Within DFT-r2SCAN, CAs [P63/mmc] (no spin) is found to have a volume of 15.4 A^3/atom.

Within DFT-r2SCAN, neutral V_Au in BaAu5 [P6/mmm, No. 191] is found to have a change in net spin moment caused by a single vacancy of 0.00 μB.

K2MgMoO2(AsO4)2 [P1, No. 1] was studied in DFT-HSE06, where its calculated band gap equals 3.94 eV.

Within r²SCAN+rVV10, Sm2Ti2O5S2 [I4/mmm, No. 139] is found to have an E_f of -3.24 eV per atom.

Within r²SCAN+rVV10, the (010) Au2SnSe3 surface [Cc, No. 9] is found to have an E_surf of 0.47 J m⁻².

Within DFT-HSE06, Si53B [F-43m] is found to have a magnetic moment of 0.00 μB per atom.

Within r²SCAN+rVV10, Mg2SnSe4 [I-4, No. 82] is found to have an E_f of -0.97 eV per atom.

Within DFT-PBEsol, the (10-14) ordered Zr0.5Ti0.5N surface [R-3m, No. 166] is found to have an E_surf of 1.53 J m⁻².

LaSbS3 [Pna2_1, No. 33] was studied in DFT-r2SCAN, where its rigidity modulus equals 20 GPa and its Young modulus equals 52 GPa.

In11VMo12O48 [Cmmm, No. 65] was studied in DFT-HSE06 (remark: the magnetic order is undecided), where its maximum atomic magnetic moment μ_max equals 1.56 μB and its magnetic polarization J equals 0.19 T.

Within DFT-r2SCAN, the (100) Cu2ZnSiTe2Se2 surface [C2, No. 5] is found to have a VBM depth below vacuum of 4.73 eV.

Within DFT (LDA), Zr6CoAs2 [P-62m, No. 189] (compare: mixture) is found to have a volume V calculated within the local density approximation (LDA) of 18.28 A^3/atom and a LDA formation energy of -0.809 eV per atom.

Within DFT-r2SCAN, TlSc4Se3 [P6_3/mmc, No. 194] is found to have an equilibrium crystal shape (ECS) elongation of 1.21, an ECS flatness of 1, a dominant facet family's share of the equilibrium crystal shape (ECS) area of 41 %, a Wulff-averaged surface energy of 0.84 J m⁻², a formation energy of a 5-nanometer particle of -1.297 eV per atom and a degree of sphericity of the equilibrium crystal habit of 0.95.

Within RPBE, the (0001) ordered MgZr1.5Ti0.5C surface [P3m1, No. 156] is found to have a DFT-RPBE adsorption energy E_ads of H of -1.22 eV, an adsorption energy of OH calculated with the RPBE functional of -2.45 eV and an E_ads(H) − E_ads(OH) (RPBE) of 1.23 eV.

Hg2In2Te [R-3m, No. 166] was studied in r²SCAN+rVV10, where its volume equals 28.2 A^3/atom.

SrGaN [P4/nmm, No. 129] was studied in DFT-HSE06, where its magnetic moment equals 0.00 μB per atom.

Within DFT-r2SCAN, LaSi [Cmcm] is found to have an E_f of -0.81 eV per atom. Measurements on LaSi (Pnma) find a formation enthalpy of -130 kJ/mol (298 K).

Within HSE06+D3, Zr3Te2S4 [P-3m1] is found to have a calculated band gap of 0.00 eV.

Zr4Al2S [C2/m, No. 12] was studied in DFT-r2SCAN, where its E_f equals -0.83 eV per atom.

Within DFT-HSE06, orthorhombic AgInS2 is found to have a calculated band gap of 1.61 eV. In the lab, it shows a band gap of 1.94 eV (powder, diffuse reflectance).

orthorhombic BaCu2S2 was studied in DFT-r2SCAN, where its volume equals 19.2 A^3/atom. Measurements on it find a volume of 19.51 Å³/atom (diffraction).

Within the study of doping limits (r²SCAN, against HSE06's band edges), chalcopyrite MgSnP2 is found to have a CBM energy minus n-type Fermi-level pinning energy of 0.178 eV and a p-type pinning energy relative to the VBM of 0.65 eV.

Within DFT-r2SCAN, the (100) Zr4BN3 surface [Pm-3m, No. 221] (remark: on the Zr2BN side of (100), next to B and Zr) is found to have a dissociative adsorption barrier of gas-phase N2 (r2SCAN) of 0.96 eV and an energy of dissociatively adsorbed N2 with adjacent fragments, using the r²SCAN functional of -2.82 eV.

Within DFT-r2SCAN, Sr23Ca8MoO32 [P4/mmm, No. 123] is found to have a density ρ of 4.70 g/cm^3, a signed distance to the hull of all other phases (positive above) of 88 meV/atom and an atomisation energy per atom of 5.33 eV per atom.

Within DFT-r2SCAN, ordered Mg0.8Hg0.2S [I4/m, No. 87] is found to have a rigidity modulus of 46 GPa and a Young modulus of 116 GPa.

Within r²SCAN+rVV10, neutral V_Se in ordered Mg0.6Hg0.4Se [C2, No. 5] is found to have a change in net spin moment caused by a single vacancy of 0.00 μB.

Fe2WO6 [Pbcn] (element: Fe) was studied in PBEsol+U+V (U and V by linear response), where its largest atomic magnetic moment from PBEsol+U+V equals 3.90 μB.

Within DFT-r2SCAN, Ag16PbMg7O32 [I-4, No. 82] (no spin) is found to have an E_f of -0.81 eV per atom.

Within DFT-r2SCAN, L10 MnAl is found to have a maximum atomic magnetic moment μ_max of 3.16 μB, a magnetic polarization J of 0.00 T, a spin polarization ratio at the Fermi energy (absolute value) of 0.00 % and a FM stabilisation energy against the most favourable competing order of -48 meV per magnetic atom. Measurements on MnAl (L1_0, P4/mmm) find a saturation magnetisation of 0.704 T. Measurements on MnAl (τ, P4/mmm) find an ordered moment of 1.94 μB (for Mn).

Na5Hf2F13 [C2/m, No. 12] was studied in DFT-r2SCAN, where its E_f equals -3.64 eV per atom.

Within DFT-r2SCAN, Cr3N [C222_1, No. 20] is found to have a volume of 11.5 A^3/atom.

Within DFT-r2SCAN, Mg3In2S6 [C2, No. 5] is found to have an electronic contribution to the dielectric constant from r2SCAN of 6.13.